Simulation summary

- quartz (silica) in P3_121, biaxially strained by -3% in the (0001) plane: PET-OMat-S (machine-learned potential) volume 13 Å³/atom; vs experiment: unstrained SiO2 (P3121): volume = 12.58 Å³/atom (diffraction)
- Cr2W3N5 in P-6m2: rSCAN (remark: doubtful) volume 10 Å³/atom
- MnCoPtNi in Pmmm: rev-vdW-DF2 density of states within about 0.2 eV of the Fermi level 1.125 states/eV per atom, spin polarisation near the Fermi level 33.87 %, largest spin moment on one atom 2.831 μB
- nickel(II) sulfide in Fm-3m, biaxially strained by +1% in the (001) plane: revPBE volume 14 Å³/atom; vs experiment: unstrained NiS (R3m): volume = 13.96 Å³/atom (diffraction)
- BaFe2P2 in I4/mmm: r²SCAN volume 18 Å³/atom; vs experiment: volume = 18.35 Å³/atom (diffraction)
- VReSTe3 in P3m1: LDA density of states within about 0.2 eV of the Fermi level 1.004 states/eV per atom
- zinc-blende aluminum phosphide, biaxially strained by -2% in the (001) plane: PET-OMat-S (machine-learned potential) volume 20 Å³/atom
- W3MoSe6Te2 in Pmm2: GW (G0W0 from PBE) theoretical band gap 1.1 eV
- ordered Sc0.5Al0.5N in P4/mmm, biaxially strained by -1% in the (110) plane: PBE lattice constant a 3.058 Å, lattice constant c 4.308 Å, density 4.121 g/cm³, mean distance to the nearest neighbour 2.144 Å, shortest distance from N to its first shell of neighbours 2.144 Å, longest distance from N to its first shell of neighbours 2.180 Å
- titanium dioxide in Pnma, biaxially strained by +1% in the (010) plane: PBE volume 17 Å³/atom; vs experiment: unstrained TiO2 (P42/mnm): volume = 10.41 Å³/atom (diffraction)
- SnGeO2Te2 in Cmmm: SevenNet-0 (machine-learned potential) formation energy -0.6 eV/atom
- Na2Au2PbGe in Cm, +4.5% biaxial strain in (001), no Poisson relaxation: PET-OMAD-S (machine-learned potential) energy relative to the unstrained cell 28.75 meV/atom, mean in-plane stress, positive in tension 4.094 GPa
- LaAl2GaO6 in R3: PBEsol (remark: without LO-TO splitting) highest zone-center phonon frequency 723 cm-1
- SnCdS2 in P4mm, constrained to the SnZnS2 lattice: rev-vdW-DF2 theoretical band gap 0.0 eV
- Ta2Nb2CN3 in P4/mmm, under 4 GPa: PET-OMat-S (machine-learned potential) volume 11 Å³/atom
- Sr3AsSb in Pm-3m, under 0.5 GPa: revTPSS hole mass (harmonic mean over directions) 0.103 m_e
- ZrSn2S6, sheet: PET-OMAD-S (machine-learned potential) formation energy -0.8 eV/atom
- molybdenum ditelluride, free-standing 2D crystal, in-plane εxx = εyy = +0.5%: PBE (remark: without LO-TO splitting) highest zone-center phonon frequency 280 cm-1
- Ta2O5 in Pbam: r²SCAN formation energy -3.0 eV/atom; vs experiment: Ta2O5 (phase not stated): formation enthalpy = -2090.9 kJ/mol (298 K)
- chalcopyrite magnesium silicon arsenide in I-42d: r²SCAN density 3.592 g/cm³, mean distance to the nearest neighbour 2.424 Å, lattice constant a 5.912 Å, lattice constant c 10.70 Å, mean distance from the Si site to its 4 nearest neighbours 2.360 Å; vs experiment: a = 5.908, c = 10.6 Å
- CuSe in Fm-3m: PBEsol lattice constant a 5.052 Å, density 7.340 g/cm³, mean distance to the nearest neighbour 2.526 Å; vs experiment: CuSe (klockmannite (α), P63/mmc): density = 5.99 g/cm³
- lanthanum ferrite in R-3c, initial space group R-3c: revPBE density of states within about 0.2 eV of the Fermi level 0.509 states/eV per atom, spin polarisation near the Fermi level -64.23 %, largest spin moment on one atom 2.642 μB; vs experiment: LaFeO3 (Pnma): ordered moment = 4.6 μB (for Fe)
- CdMnTe2 in Cm, -0.75% [010] uniaxial strain: PBEsol volume 31 Å³/atom
- IrCoAgAl in F-43m, on the lattice of IrCoNiAl: r²SCAN density of states within about 0.2 eV of the Fermi level 0.619 states/eV per atom, mean Fermi velocity 4.355 10⁵ m/s, spin polarisation near the Fermi level -57.60 %, largest spin moment on one atom 1.496 μB